cubic intermetallic CaAg (space group Pm-3m, no. 221) / DFT (r2SCAN) / atomic volume 25.0 Å3/atom [measured: CaAg (Cmcm): volume 27.22 Å³/atom (diffraction)]
La2Rh3Ga (space group R-3m) / DFT (r2SCAN) / atomic volume 19.1 Å3/atom
tetragonal ordered Mg0.8Hg0.2S (space group I4/m, no. 87) / DFT (r2SCAN) / atomic volume 18.5 Å3/atom
triclinic copper chromium oxide (Cu23CrO24) (space group P-1, no. 2) / r2SCAN+U / atomic volume 10.8 Å3/atom